{"formula": "SnSe", "sg": "I4/mmm", "xc": "vdW-DF2", "cell volume per atom [Å^3/atom]": 34.4, "expt.": "SnSe (Fm-3m): volume = 27.27 Å³/atom (diffraction)"}
{"formula": "trigonal CsRbZnFeH₆", "sg": "P3m1", "xc": "PET-OMat-S (machine-learned potential)", "cell volume per atom [Å^3/atom]": 15.4}
{"formula": "orthorhombic GaAl₅As₆", "sg": "Pmm2", "case": "+1.2% biaxial strain in the (001) plane", "xc": "HSE06@PBE", "calculated E_g [eV]": 1.93}
{"formula": "monoclinic Pt₂Ge₂TeSe", "sg": "P2₁", "case": "+2% uniaxial strain along [010]", "xc": "optB86b-vdW", "remark": "doubtful: the gap is so narrow that the bands may be crossed or inverted", "calculated E_g [eV]": 0.04}
{"formula": "hexagonal plutonium monoantimonide", "sg": "P6₃/mmc", "xc": "DFT (PBEsol)", "cell volume per atom [Å^3/atom]": 30.0, "expt.": "PuSb (Fm-3m): volume = 30.39 Å³/atom (diffraction)"}
{"formula": "orthorhombic CAuClSe", "sg": "Cmcm", "case": "-1.5% biaxial strain in the (010) plane", "xc": "TASK", "harmonic average of the effective mass of holes over crystal directions [m_e]": 1.307}
{"formula": "tetragonal V₅RuGe₂", "sg": "P4̄m2", "xc": "MACE-MPA-0 (machine-learned potential)", "remark": "without LO-TO splitting", "top zone-centre optical mode [1/cm]": 231}
{"formula": "YCuSe2", "sg": "C2/m", "xc": "DFT (PBEsol)", "transverse elastic wave velocity in the polycrystal [km/s]": 2.205, "elastic Debye temperature θ_D [K]": 260.8}
{"formula": "rhombohedral BaAl₂SnO₆", "sg": "R3̄", "xc": "DFT (PBEsol)", "enthalpy of formation [eV per atom]": -2.69}
{"formula": "monoclinic Al₃Te₂Se₂", "sg": "C2/m", "case": "+0.75% biaxial strain in the (100) plane", "xc": "PBEsol+D4", "calculated E_g [eV]": 0.00}
{"formula": "Cd5S4Se", "sg": "I4/m", "case": "-1% uniaxial strain along [001]", "xc": "vdW-DF-C09", "E_strain [meV/atom]": 0.879, "uniaxial stress σ (positive in tension) [GPa]": -1.408}
{"formula": "rhombohedral Rb₃K₂CuAsP", "sg": "R3m", "xc": "HSE06 hybrid DFT", "cell volume per atom [Å^3/atom]": 32.4}
{"formula": "cubic Sc₂CdS₄", "sg": "Fd3̄m", "xc": "r2SCAN meta-GGA", "enthalpy of formation [eV per atom]": -1.83}
{"formula": "Rh2Au4In7Sn", "sg": "Pm", "xc": "SG4", "N(E) within ~0.4 eV of E_F [states/eV per atom]": 0.393}
{"formula": "cubic Cs₂NaAgF₆", "sg": "Fm3̄m", "xc": "optB88-vdW", "remark": "doubtful: the average over energy may be far from the value at the Fermi level itself, and can even change the other way", "N(E) within ~0.2 eV of E_F [states/eV per atom]": 0.941}
{"formula": "rhombohedral Bi₂Sn₃P₆", "sg": "R3m", "case": "on the lattice of Bi2Sn3As6", "xc": "r2SCAN meta-GGA", "mean nearest-neighbour distance [Å]": 2.728, "mean first-shell distance ⟨R⟩ for the P site [Å]": 2.831}
{"formula": "orthorhombic TiNi₄Zn₂Ge", "sg": "Immm", "xc": "HSE06 hybrid DFT", "N(E) within ~0.4 eV of E_F [states/eV per atom]": 0.323}
{"formula": "tetragonal platinum(II) sulfide", "case": "-1.5% biaxial strain in the (001) plane", "xc": "rSCAN", "harmonic average of the effective mass of holes over crystal directions [m_e]": 0.402, "E_strain [meV/atom]": 4.729, "mean in-plane stress σ_∥ (positive = tensile) [GPa]": -2.629}
{"formula": "tetragonal VSiP", "sg": "P4/nmm", "case": "on the lattice of TaSiP", "xc": "SevenNet-l3i5 (machine-learned potential)", "Voigt–Reuss–Hill shear modulus [GPa]": 55.51, "E_VRH [GPa]": 147.8, "elastic stiffness constant C11 [GPa]": 213.7, "elastic stiffness constant C12 [GPa]": 150.7, "elastic stiffness constant C13 [GPa]": 86.86, "elastic stiffness constant C33 [GPa]": 242.6}
{"formula": "tetragonal Ba₆MgAg", "sg": "I4/mmm", "xc": "DFT (PBEsol)", "enthalpy of formation [eV per atom]": -0.04}
{"formula": "tetragonal Ba₂MnMoO₆", "sg": "P4/mmm", "xc": "r2SCAN+rVV10", "net magnetization [μB/atom]": 0.41}
{"formula": "Ba3IrO6", "sg": "C2/m", "xc": "vdW-DF-cx", "remark": "doubtful: it includes the strain energy of another functional's geometry", "enthalpy of formation [eV per atom]": -2.31}
{"formula": "monoclinic Li₄CoSn₂S₇", "sg": "C2", "xc": "WC", "maximum atom-resolved spin moment [Bohr magnetons]": 2.296}
{"formula": "tetragonal Sr₂SnZr₃O₉", "sg": "P4/mmm", "xc": "MACE-MPA-0 (machine-learned potential)", "remark": "without LO-TO splitting", "top zone-centre optical mode [1/cm]": 768}